InTa3 (Pm-3n, #223) was studied in MACE-MPA-0 (machine-learned potential) (remark: without LO-TO splitting), where its top optical phonon equals 68 cm-1.
Within HISS, zircon-type VScO4 (I4_1/amd, #141) (under an applied pressure of 8 GPa) (remark: without LO-TO splitting) is found to have a top optical phonon of 1035 cm-1. As measured, VScO4 (I41/amd) at ambient pressure has a highest zone-centre phonon of 914.2 cm⁻¹ (powder, Raman).
TaVGe4 (C2/m, #12) (under an applied pressure of 20 GPa) was studied in HSE12s (remark: without LO-TO splitting), where its top optical phonon equals 319 cm-1.
RaRbF6 (Pm-3, #200) (+1% strain applied along the [001] axis) was studied in PBEsol (remark: without LO-TO splitting), where its top optical phonon equals 333 cm-1.